Simulation summary

We ran PBE on a substitutional zirconium atom (Zr_Ti) in alpha-titanium (P63/mmc, hexagonal) (substituted fraction x = 1/36) and found that its energy of substitution is 0.22 eV.

Experiment gives bulk GaN (zincblende, F-43m) a band gap of 3.3 eV (0 K). We ran LDA on zinc-blende gallium mononitride (110) (F-43m, cubic) (4.8 Å thick) and found that its computed electronic band gap is 1.29 eV.

We ran PBE on NiPdGeSi (100) (Pmn21, orthorhombic) (5.0 Å thick) and found that its E_surf is 1.18 J/m2.

We ran LDA on an antimony dopant on a germanium site (Sb_Ge) (3-fold site) in GeSiCSn (R3m, rhombohedral) (substituted fraction x = 1/8) and found that its electronic density of states near the Fermi level (within about 0.4 eV) is 0.174 states/eV per atom.

When MnWAs (100) (P4/nmm, tetragonal) (9.4 Å thick) is calculated with PBEsol (remark: doubtful), the electronic density of states near the Fermi level (within about 0.2 eV) is 1.022 states/eV per atom.

We ran r²SCAN on CdZnMgO3 (Cm, monoclinic) (remark: doubtful: it includes the strain energy of another functional's geometry) and found that its ΔE_mix vs. Cm MgZn2O3 and Cm MgCd2O3 is 7.194 meV per atom.

When TiHfN2 (010) (C2/m, monoclinic) (13.9 Å thick) is calculated with PBEsol, the E_surf is 2.93 J/m2.

We ran PBEsol on a slab cut parallel to the (111) plane of elemental cadmium (Cd) (thickness ≈ 13 Å, Ge substituted for the outermost Cd) (remark: doubtful) and found that its height difference Δz between the highest and lowest atoms is 9.611 Å.

When a neutral vacant niobium site (Vac_Nb) in niobium hemicarbide (Nb2C) (P-3m1, trigonal) (biaxially strained by -1% in the (0001) plane, supercell of 27 atoms, niobium-rich) is calculated with PBEsol, the ΔEf is 5.00 eV.

We ran r²SCAN on Ga6PN5 (Cm, monoclinic) and found that its average volume per atom is 13.1 Å³/atom.

When the (10-10) face of fully lithiated graphite (LiC6) (7.5 Å thick) is calculated with PBEsol, the E_surf is 4.10 J/m2.

When the (001) face of bismuth selenide chloride (BiSeCl) (Pnma, orthorhombic) (7.5 Å thick) is calculated with PBEsol, the nearest-neighbor distance averaged over all atoms is 2.770 Å, the distance between the top and bottom atomic planes of the slab is 7.122 Å and the shortest nearest-neighbor distance is 2.681 Å.

When the (11-20) surface of CrCdSTe (P3m1) (7.6 Å film) is calculated with PBEsol, the ionization energy is 4.65 eV.

We ran MACE-MPA-0 (machine-learned potential) on S substituting for N in InBNSb (R3m) (1 in 7) and found that its energy of substitution is -0.11 eV.

When the (11-20) surface of TiSiC2 (P63mc) (7.9 Å film) is calculated with PET-OMat-S (machine-learned potential), the E_surf is 1.65 J/m2.

When TaNb3N4 (P-6m2) is calculated with PBE, the electronic density of states near the Fermi level (within about 0.2 eV) is 0.198 states/eV per atom.

When Zr2Hf4LuY (Pmm2, orthorhombic) is calculated with PBEsol, the computed electronic band gap is 0.00 eV.

We ran r²SCAN on WTiO5 (100) (Pmn21, orthorhombic) (9.4 Å thick) and found that its nearest-neighbor distance averaged over all atoms is 1.777 Å, its distance between the top and bottom atomic planes of the slab is 8.394 Å and its shortest nearest-neighbor distance is 1.680 Å.

When a sheet of InSe (R3m) (2 layers) is calculated with PBE+D3(BJ), the ionization energy is 5.64 eV.

When Zn2BeSSe2 (11-20) (P3m1, trigonal) (3.8 Å thick) is calculated with SevenNet-0 (machine-learned potential), the E_surf is 0.16 J/m2.

We ran MACE-MPA-0 (machine-learned potential) on TaSiC2 (11-20) (P3m1, trigonal) (8.0 Å thick) and found that its E_surf is 1.69 J/m2.

When NbSiAs (P4/nmm) is measured, the volume is 16.04 Å³/atom (diffraction). We ran MACE-MPA-0 (machine-learned potential) on NbSiAs (P4/nmm) and found that its average volume per atom is 16.4 Å³/atom.

We ran PBE+D3(BJ) on an arsenic dopant on a selenium site (As_Se) in SnSSe (P63mc, hexagonal) (at a (0001) biaxial strain of +0.75% (ordered structure's axes), site fraction 1/8) (remark: doubtful: the moment doesn't fit the electron count, so bands are partly filled on this k-mesh) and found that its computed energy of the lowest unoccupied state relative to the highest occupied state is 0.000 eV.

We ran PBEsol on a two-dimensional crystal of HfPbNP (R3m, rhombohedral) (2 monolayers) and found that its electronic density of states near the Fermi level (within about 0.2 eV) is 0.347 states/eV per atom.

When NiFe2Ru (P4/mmm, tetragonal) is calculated with PBEsol, the average volume per atom is 11.5 Å³/atom.

When a chlorine dopant on a selenium site (Cl_Se) (site 1 of 2) in Mg2SSe (R3m, rhombohedral) (substituted fraction x = 1/8) is calculated with PET-OMAD-S+D3(BJ) (machine-learned potential), the energy of substitution is -0.09 eV.

When AgAu3Pd2 (100) (C2/m, monoclinic) (6.9 Å thick) is calculated with LDA (remark: doubtful), the electronic density of states near the Fermi level (within about 0.2 eV) is 0.443 states/eV per atom.

When CuNi2 (I4/mmm, tetragonal) is calculated with PBE, the total magnetic moment per atom is 0.31 μ_B/atom.

We ran r²SCAN+SOC on TiHf2CN2 (001) (I4/mmm, tetragonal) (13.7 Å thick) and found that its computed electronic band gap is 0.00 eV.

When In4CdZnSe8 (C2, monoclinic) is calculated with PBEsol, the average distance from Cd to its 4 nearest neighbors is 2.636 Å and the average distance from Zn to its 4 nearest neighbors is 2.469 Å.

When thortveitite-type scandium pyrosilicate (110) (5.1 Å thick) is calculated with PBEsol, the ionization energy is 7.01 eV.

We ran PBE on a neutral vacant nitrogen site (Vac_N) (site 1 of 2) in beta-trigermanium tetranitride (P63/m, hexagonal) (28-site supercell) (remark: doubtful) and found that its net spin magnetization integrated over the cell is 0.480 μB and its maximum spin magnetic moment on a single atom is 0.082 μB.